According to GGA-PBEsol, Gd$_2$O$_3$ [#164] (fixed Y$_2$O$_3$ cell) has a maximum site-projected spin moment of 6.774 μB.

At the GGA-PBE level, HfZr2MoO8 [P-4m2] shows a maximum site-projected spin moment of 1.673 μB.

At the r²SCAN level, Mn$_2$MgCa$_2$O$_7$ [#139] shows a maximum site-projected spin moment of 2.710 μB.

According to r²SCAN, CrAu$_2$TlF$_6$ [#225] has a maximum site-projected spin moment of 2.850 μB.

At the PBE+U level, CoK$_4$Si$_2$O$_7$ [#2] shows a maximum site-projected spin moment of 2.660 μB.

According to GGA-PBEsol, rutile VO$_2$ [#136] (remark: doubtful) has a maximum site-projected spin moment of 0.794 μB.

At the GGA-PBE level, Na5MnO4 [Pmn21] (spins ferromagnetic) shows a maximum site-projected spin moment of 3.382 μB.

At the HSE level, WNiSrBaO$_6$ [#216] (+1.6% uniaxial strain parallel to [001]) shows a maximum site-projected spin moment of 1.746 μB.

Measurements on FeLiPO4 (olivine, orthorhombic, Pnma) find an ordered moment of 4.09 μB (for Fe, quoted from earlier work). At the GGA-PBE level, FeLiPO$_4$ [#82] (ferromagnetic (101) planes stacked antiferromagnetically) shows a maximum site-projected spin moment of 3.513 μB and an E − E$_{FM}$ (reference started ferromagnetic) of -3.58 meV per Fe atom.

In experiments on CrCuO2 (R-3m), the ordered moment is 2.8 μB (for Cr, give or take 0.2, the largest moment of an elliptical helix, at 5 K, by neutron diffraction, on a single crystal). According to mBJ, CrCuO$_2$ [#12] ((001) plane strained biaxially by +0.5%) has a maximum site-projected spin moment of 2.719 μB.

According to vdW-DF-cx, AlFeLa$_2$O$_6$ [#148] (+3% equibiaxial strain in (0001), other strain components zero) has a maximum site-projected spin moment of 3.860 μB.

According to GGA-PBE, Ga$_3$Mn$_2$Ca [#63] has a maximum site-projected spin moment of 2.710 μB.